Computed values

SrSnO3 in Cmcm, uniaxial strain ∥ [100]: +0.8% by r2SCAN meta-GGA => volume 13.3 Å³ per atom; vs experiment: unstrained SrSnO3 (Pnma): volume = 13.13 Å³/atom (diffraction)
Fe4Pd6ZnAg in I4/mmm by v2-sregTM => magnetic moment 1.15 μB per atom
ordered Mg0.25Zn0.75S0.25Se0.75 in Cm by r2SCAN50+SOC => calculated band gap 5.23 eV
PdCu5 in P-62m by r2SCAN meta-GGA => volume 12.1 Å³ per atom
SiC in Amm2 by DFT-LDA (remark: without LO-TO splitting) => highest zone-center phonon 764 cm⁻¹; vs experiment: SiC (3-layer polytype, F-43m): highest zone-centre phonon = 795 cm⁻¹ (Raman)
TaAl in P63/mmc by PET-OMAD-S (machine-learned potential) => elastic constant C44 106.9 GPa, Poisson's ratio (Hill average) 0.276, longitudinal speed of sound in a polycrystal 5.080 km/s, transverse speed of sound in a polycrystal 2.825 km/s, elastic Debye temperature 366.2 K
NiZnGe in Pmmm by SevenNet-0 (machine-learned potential) => formation energy -0.21 eV per atom
La4Se5S in Pm by DFT (PBEsol) => transverse speed of sound in a polycrystal 2.160 km/s, elastic Debye temperature 234.6 K
SnGe in P-6m2 by optB86b-vdW => density of states within about 0.2 eV of the Fermi level 0.051 states/eV per atom
CaLi2Zn2 in I4/mmm, constrained to the CaCu2Zn2 lattice by PET-OMat-S (machine-learned potential) (remark: without LO-TO splitting) => highest zone-center phonon 435 cm⁻¹
Na2YBiTe4 in P2/m, ε_biax = -2% in the (100) plane by WC => volume 31.0 Å³ per atom
NaPtO6I in P312 by DFT (PBEsol) (remark: without LO-TO splitting) => highest zone-center phonon 651 cm⁻¹